[AM05] orthorhombic Nb2FeIr3 in #65 (remark: doubtful: it includes the strain energy of another functional's geometry): enthalpy of formation = -0.43 eV atom⁻¹
[BEEF-vdW] monoclinic Sr3Mg3SeTeS4 in #5: enthalpy of formation = -1.66 eV atom⁻¹
[PBEsol] tetragonal LiCuSO4 in #82: enthalpy of formation = -1.44 eV atom⁻¹
[r2SCAN] orthorhombic Zr3Cr2Cu in #65: enthalpy of formation = 0.08 eV atom⁻¹
[rMS-RPBEl] rhombohedral Ru3NiSi4 in #146 (remark: doubtful: it includes the strain energy of another functional's geometry): enthalpy of formation = -0.60 eV atom⁻¹
[HSE06] MgMo5Te8 in F-43m: enthalpy of formation = 0.05 eV atom⁻¹
[rVV10] WO3 in P6/mmm: enthalpy of formation = -1.97 eV atom⁻¹; vs lab value: WO3 (P21/c): formation enthalpy -842.9 kJ/mol
[MACE-MPA-0 (machine-learned potential)] trigonal IrAgCu2Co4 in #156: enthalpy of formation = 0.34 eV atom⁻¹
[r2SCAN] tetragonal Ti2Co3Al3 in #99: enthalpy of formation = -0.33 eV atom⁻¹
[PBEsol] hexagonal PuRhAl in #189 (remark: not the ground state): enthalpy of formation = -0.72 eV atom⁻¹
[BEEF-vdW] orthorhombic Ti2ZnN in #63 (remark: doubtful: it includes the strain energy of another functional's geometry): enthalpy of formation = -1.01 eV atom⁻¹
[r2SCAN] monoclinic LaRuGe2 in #11 (remark: doubtful: it includes the strain energy of another functional's geometry): enthalpy of formation = -0.76 eV atom⁻¹
[LDA] orthorhombic SnIn2GeP4 in #42 (remark: doubtful: it includes the strain energy of another functional's geometry): enthalpy of formation = -0.01 eV atom⁻¹
[HSE06] trigonal Sr3Al3Si2VO14 in #150 (remark: doubtful: it includes the strain energy of another functional's geometry): enthalpy of formation = -3.08 eV atom⁻¹
[MACE-MPA-0 (machine-learned potential)] tetragonal InCuFe2Se4 in #121: enthalpy of formation = -0.21 eV atom⁻¹
[HSE06] tetragonal Cr2NiAu in #123 (remark: doubtful: it includes the strain energy of another functional's geometry): enthalpy of formation = 0.12 eV atom⁻¹